Computed values

Calculations on Fe3Al5 (space group P4/mmm) with PET-OMat-S (machine-learned potential) yield an elastic constant C44 of 136.5 GPa, a Poisson's ratio (Hill average) of 0.217, a longitudinal speed of sound in a polycrystal of 7.586 km/s, a transverse speed of sound in a polycrystal of 4.562 km/s and an elastic Debye temperature of 646.9 K.

With DFT (r2SCAN), we obtain for the (110) surface of Y2CuGa (space group Fm-3m) (7.4 Å film) a density of states within about 0.2 eV of the Fermi level of 0.621 states/eV per atom.

Calculations on monoclinic GaAlPSb (space group Cm, no. 8) with MACE-MPA-0 (machine-learned potential) yield a lowest optical phonon at the zone centre (negative if imaginary) of 58.84 cm⁻¹.

With r2SCAN+D3(BJ)+SOC, we obtain for the neutral B_i defect in rhombohedral Pd3AuP8 (space group R-3, no. 148) (24-atom supercell) a density of states within about 0.4 eV of the Fermi level of 0.337 states/eV per atom.

Calculations on the neutral Sn_Bi defect in tetragonal In9SnBi2 (space group P4/mmm, no. 123) (24-atom supercell) with hybrid DFT (HSE06) (remark: doubtful: the cells may differ in a second way, such as a distortion that only some of them made, so their differences needn't come from the stated change) yield a density of states within about 0.4 eV of the Fermi level of 0.427 states/eV per atom.

Calculations on trigonal Ba6Pd2Zn (space group P-31m, no. 162) with MACE-MPA-0 (machine-learned potential) yield a volume of 48.6 Å³/atom.

With HSE12s, we obtain for tetragonal V5Cr3 (110) (space group P4/mmm, no. 123) (4.1 Å thick film) a work function of 4.72 eV.

With DFT (LDA), we obtain for monoclinic ordered PdSe0.5S1.5 (space group Pc, no. 7) (remark: doubtful: it includes the strain energy of another functional's geometry) an energy of formation of -0.39 eV/atom.

With HSE03+SOC, we obtain for the Pt_Zr defect (3-fold site) in hexagonal ZrO (11.1% Pt doping) a density of states within about 0.4 eV of the Fermi level of 0.151 states/eV per atom.

With DFT (r2SCAN), we obtain for I substituting for Cl in AuCl (space group I41/amd) (6.25% I) a calculated widest gap near the Fermi level of 2.184 eV and a calculated gap between filled and empty levels of 2.184 eV.

With HSEsol, we obtain for tetragonal Ba2Ca2SbBiS (100) (space group I4mm, no. 107) (10.4 Å thick film) a calculated band gap of 1.33 eV.

Calculations on the neutral N_i defect in tetragonal La2Ir4ZnGe3 (space group P-4m2, no. 115) (30-atom host supercell, chemical potentials taken from the elemental phases) with hybrid DFT (HSE06) (remark: doubtful: it includes the strain energy of another functional's geometry) yield a defect formation energy of 1.20 eV.

With hybrid DFT (HSE06), we obtain for the Pb_Bi defect in monoclinic K2ScBiTe4 (space group P2/m, no. 10) (1/4 substitution) (remark: doubtful: a missing or small moment may come from starting with too little spin, or none) a calculated gap between filled and empty levels of 0.000 eV.

With hybrid DFT (HSE06), we obtain for the neutral P_As defect (site 2 of 3) in orthorhombic Nb3As2P (space group Imm2, no. 44) (36-atom supercell) a density of states within about 0.4 eV of the Fermi level of 0.174 states/eV per atom.

With hybrid DFT (HSE06), we obtain for the Tl_Sn defect in tetragonal Sn2TiO4 (space group P4_2/mbc, no. 135) (1/8 substitution) a calculated widest gap near the Fermi level of 1.328 eV and a calculated gap between filled and empty levels of 0.000 eV. In experiments on Sn2TiO4 (P42/mbc), the optical gap is 1.5 eV (roughly, the onset of the photovoltage, at an unstated temperature, by surface photovoltage spectroscopy, on a powder).

Calculations on the Sb_S defect (site 1 of 3) in monoclinic Ga2S3 (space group Cc, no. 9) (1/24 substitution) with DFT-PBEsol yield a net spin moment of the cell of 0.996 μB and a largest spin moment on one atom of 0.247 μB.